Crystal	Space group	System	Method	Remark	Result	experimental value
Cu6Cl5I	#65	-	PET-OMat-S (machine-learned potential)	without LO-TO splitting	ω_max(Γ) 225 cm^-1	-
ordered HgCl0.5I0.5	#107	+1% axial strain in the [110] direction	r2SCAN+D3(BJ)	-	energy difference ΔE with respect to the unstrained lattice 0.216 meV per atom; axial stress under uniaxial loading (tensile positive) 0.289 GPa	-
P2WO6	#64	-	DFT (LDA)	-	theoretical energy gap 0.00 eV	-
Re2CoSi	#216	keeping the Mn2CoSi lattice	DFT-r2SCAN	-	magnetic moment per atom 0.48 μB/atom	-
Sn2BiTaO6	#123	-	DFT-PBEsol	without LO-TO splitting	ω_max(Γ) 731 cm^-1	-
NiAg	#166	-	SevenNet-l3i5 (machine-learned potential)	-	enthalpy of formation 0.30 eV/atom	-
Cd2TiSnO6	#146	-	PET-MAD-S 1.6 (machine-learned potential)	-	average volume per atom 12.4 Å3/atom	-
4H-SiC	#186	ε_biax = +1.2% in the (0001) plane	GFN1-xTB (tight binding)	-	energy difference ΔE with respect to the unstrained lattice 4.884 meV per atom; mean in-plane stress σ_∥ (positive = tensile) 5.659 GPa	-
ScIn3N4	Pm-3m	+1.2% uniaxial strain along [111]	PBE0	doubtful: the step to a band edge, which was taken from another method's bands, may not hold here	theoretical minimum direct band gap 2.143 eV	-
GeBiSb3Te7	#156	-	rev-vdW-DF2	doubtful: the gap is so narrow that the bands may be inverted	hole conductivity effective mass (directional harmonic mean) 0.052 m0	-
ScInO3	#161	ε_biax = +1% in the (10-10) plane	DFT-PBEsol	-	average volume per atom 12.3 Å3/atom	-
La2CoO4	#65	-	DFT-PBEsol	not the ground state	maximum site-projected spin moment 0.866 Bohr magnetons	La2CoO4 (phase not stated): ordered moment = 2.9 μB (single crystal, for Co, same in both magnetic phases, not corrected for zero-point reduction, neutron diffraction)
Ga4P3As	P-4m2	-2.4% biaxial strain in the (001) plane	r2SCAN+D3(BJ)	-	theoretical energy gap 1.49 eV	GaP0.75As0.25 (alloy, F-43m): band gap = 2.12 eV (300 K, indirect, single-crystal epitaxial film, optical measurement)
Co6ZnGeC2	#123	(001) in-plane biaxial strain of +1.6%, no out-of-plane cell relaxation	DFT (LDA)	-	theoretical energy gap 0.00 eV	-
CaB6	#221	ε_biax = +2.4% in the (110) plane	rVV10	-	energy difference ΔE with respect to the unstrained lattice 10.08 meV per atom; mean in-plane stress σ_∥ (positive = tensile) 6.374 GPa	-
Sr2AlTaO6	#123	-	MACE-MPA-0 (machine-learned potential)	-	C44 101.1 GPa; ν (Hill average) 0.242; isotropic aggregate V_P 6.795 km s⁻¹; transverse acoustic velocity v_T in polycrystalline form 3.966 km s⁻¹; θ_D^el 565.2 K	-
Li2TaNbO6	C2	-	revPBE	-	hole conductivity effective mass (directional harmonic mean) 1.605 m0	-
Li2BiNbO6	#148	-	PW91	-	CBM effective mass 0.74 m0	-
Y3C2Br	#164	ε_biax = +1.5% in the (0001) plane	optB88-vdW	without LO-TO splitting	ω_max(Γ) 517 cm^-1	-
Co3NiAl4	#146	-1.5% strain along [11-20], no Poisson relaxation	DFT (LDA)	-	average DOS within approximately ±0.2 eV of the Fermi level 0.766 states/eV per atom	-
ordered Si1.5Sn0.5C	#156	external pressure of 4 GPa	rev-vdW-DF2	-	lattice constant a 3.051 Å; unit cell dimension c 10.62 Å; calculated density 4.403 g cm⁻³; average nearest-neighbor distance 2.011 Å; shortest C nearest-neighbour distance 1.868 Å; first-shell C bond distance (max.) 1.897 Å	-
AgO	#131	(001) in-plane biaxial strain of +1.6%, no out-of-plane cell relaxation	DFT-PBEsol	-	theoretical energy gap 0.00 eV	unstrained AgO (P21/c): band gap = 1.1 eV (upper end of a quoted experimental range)
CrMnSb2O6	#146	-	DFT-r2SCAN	-	magnetic moment per atom 0.70 μB/atom	-
CrFe2	Fmmm	-	SevenNet-l3i5 (machine-learned potential)	doubtful: it relaxed to a cell whose proportions differ from the given one's by over 8%	enthalpy of formation -0.06 eV/atom	-